r2SCAN+rVV10 run on monoclinic Sr₂GeSbAs in P2₁/m, monoclinic finished: reflectance (450 nm) = 37 %, reflectance (550 nm) = 35 %, reflectance (633 nm) = 35 %, reflectance (650 nm) = 34 %
DFT (r2SCAN) run on CuZn3O(PO4)2 in C2/m finished: electron mass (along b) = 6.3 m_e, electron mass (along a) = 39 m_e
r2SCAN+U run on rhombohedral bismuth ferrite finished: bulk modulus = 112 GPa; vs experimental value: bulk modulus 100 GPa (powder, synchrotron XRD in a diamond anvil cell at room temperature)
DFT (r2SCAN) run on BaNiPtIn2 in P4/nmm finished: volume = 23.5 Å³/atom
DFT (r2SCAN) run on cubic Al₂PtTi₃C in Fd-3m, cubic finished: energy of formation = -0.95 eV/atom
r2SCAN+rVV10 run on tetragonal Bi₂PdCa in P4/nmm, tetragonal finished: density = 9.11 g/cm³
DFT (r2SCAN) run on Zr5C4 in R-3m (remark: elastically unstable) finished: elastic constant (C11) = 368 GPa, elastic constant (C12) = 103 GPa, elastic constant (C13) = 81.8 GPa, elastic constant (C33) = 316 GPa, elastic constant (C44) = -28.6 GPa, elastic constant (C14) = -38.3 GPa
DFT (r2SCAN) run on Cr2FeIr in Immm finished: mean interband ε2 from 800 to 2500 nm = 46
DFT (r2SCAN) run on orthorhombic Al₂GaPt₅ in Pbam, orthorhombic finished: states at the Fermi level = 0.32 per eV per atom
r2SCAN+rVV10 run on triclinic C₁₆H₁₄O₁₀ in P-1, triclinic finished: bulk over shear modulus = 2.60, longitudinal sound speed = 4.29 km/s, transverse sound speed = 2.16 km/s, mean sound speed = 2.43 km/s, Debye temperature = 350 K, minimum lattice thermal conductivity = 1.1 W/(m K)
DFT (r2SCAN) run on orthorhombic Al₂Zn₂Ti₃ in Cmmm, orthorhombic finished: quadrupole coupling size (Al) = 7.75 MHz, highest NQR line (Al) = 2.30 MHz
r2SCAN + spin-orbit coupling run on Pb3FeF9·H2O in P-1 finished: magnetic anisotropy constant = 0.040 MJ/m³, magnetic anisotropy energy = 0.053 meV per magnetic atom